BiPd in P63/mmc by PET-MAD-S 1.6 (machine-learned potential) => cell volume per atom 22.6 A^3/atom [measured: volume = 22.04 Å³/atom (diffraction)]
zincblende GaAs in F-43m, (110) facet, 14.2 Å thin film by HSE06@PBE => valence band maximum below the vacuum level 5.25 eV [measured: ionisation energy = 5.47 eV ((110) face, 300 K, photoelectric threshold)]
ZrPI in P3m1, sheet, 2 ML by HSE06 hybrid DFT => computed electronic band gap 1.04 eV
HfSi3O8 in C2, neutral silicon self-interstitial (Si_i), calculated in a cell of 24 atoms by HSE06@PBE (remark: doubtful) => computed max. energy gap near EF 3.330 eV
Ca3Ga8 in C2/m, Pb substituting for Ga (site 2 of 4), 1 in 24 by DFT-LDA => average DOS within approximately ±0.4 eV of the Fermi level 0.324 states/eV per atom
Zr2N in P42/mnm, hafnium replacing zirconium (HfZr), 1 in every 16 substituted by r2SCAN+rVV10 => average DOS within approximately ±0.4 eV of the Fermi level 0.448 states/eV per atom
Mg2ZnCl6 in C2/m by PET-OMat-S+D3(BJ) (machine-learned potential) => E_f -1.88 eV/atom
TiSSe in P63mc, sheet, 2 layers by DFT-LDA (remark: doubtful) => vacuum work function 5.68 eV
Ti5C2N3 in C2/m, (100) facet, 8.7 Å thin film by DFT (PBE) => computed electronic band gap 0.00 eV
HfMoP2 in Imm2 by PET-MAD-S 1.6 (machine-learned potential) => E_f -1.01 eV/atom
CoAu3Cu2Sn6 in P-3m1, (10-10) facet, 7.2 Å thin film by vdW-DF-cx => vacuum work function 4.20 eV
TiNiS2 in Imm2, (010) facet, 5.6 Å thin film by r2SCAN meta-GGA => average DOS within approximately ±0.2 eV of the Fermi level 1.081 states/eV per atom
In2Ga4ScAlO12 in P1 by MACE-MPA-0 (machine-learned potential) => Voigt–Reuss–Hill shear modulus 47.11 GPa, Hill-averaged Young's modulus 126.1 GPa, highest zone-center phonon frequency of the computed cell 715.0 1/cm, energy relative to the composition-weighted average of InGa2AlO6 and InGa2ScO6 in their Cm forms 6.253 meV atom⁻¹
α-cristobalite SiO2, (001) facet, 8.8 Å thin film by DFT (PBE) (remark: doubtful: it includes the strain energy of another functional's geometry) => E_surf 1.91 J/m² [measured: SiO2 (amorphous): mean surface energy = 0.27 J/m² (surface enthalpy)]
Ge11Si in P1, neutral interstitial lithium atom (Li_i), calculated in a cell of 36 atoms by DFT (PBEsol) => maximum atomic displacement in the host lattice 0.091 Å
PdNi2 in C2/c by PET-OMat-S (machine-learned potential) => Voigt–Reuss–Hill shear modulus 65.59 GPa, Hill-averaged Young's modulus 176.3 GPa, Poisson's ratio (Voigt–Reuss–Hill average) 0.344, speed of sound (longitudinal, polycrystalline) 5.258 km s⁻¹, polycrystalline shear wave velocity 2.563 km s⁻¹, θD from the mean sound velocity 370.3 K
Mg2MnSe3 in C2/m, chlorine replacing selenium (ClSe) (site 2 of 2), 1 in every 18 substituted by DFT (PBEsol) => computed max. energy gap near EF 0.884 eV, computed E_LUMO − E_HOMO 0.000 eV
Pd2SiGe in Pmc21, Ga substituting for Si, 1 in 8 by PET-OMat-S (machine-learned potential) => ΔE_sub -0.40 eV
ZrSiC2 in P63mc, (10-10) facet, 8.8 Å thin film by DFT (PBE) => E_surf 1.37 J/m²
RuO2 in P42/mnm, (100) facet, 8.9 Å thin film by DFT (PBEsol) => average DOS within approximately ±0.2 eV of the Fermi level 0.544 states/eV per atom
Li2HOI in Pnma by MACE-MPA-0 (machine-learned potential) => cell volume per atom 20.3 A^3/atom [measured: volume = 19.12 Å³/atom (diffraction)]
WAu in Pm-3m by EAM (force field) => enthalpy of mixing ΔH_mix with respect to pure Im-3m gold and Im-3m tungsten 669.9 meV atom⁻¹
TaNb2N3 in P-6m2, (11-20) facet, 8.8 Å thin film by r2SCAN meta-GGA => average DOS within approximately ±0.2 eV of the Fermi level 0.513 states/eV per atom
ordered RuGe0.5Si0.5 in P21, manganese replacing ruthenium (MnRu) (next to 3 Ge, 6 Ru and 4 Si), 1 in every 16 substituted by MACE-MPA-0 (machine-learned potential) => ΔE_sub 0.09 eV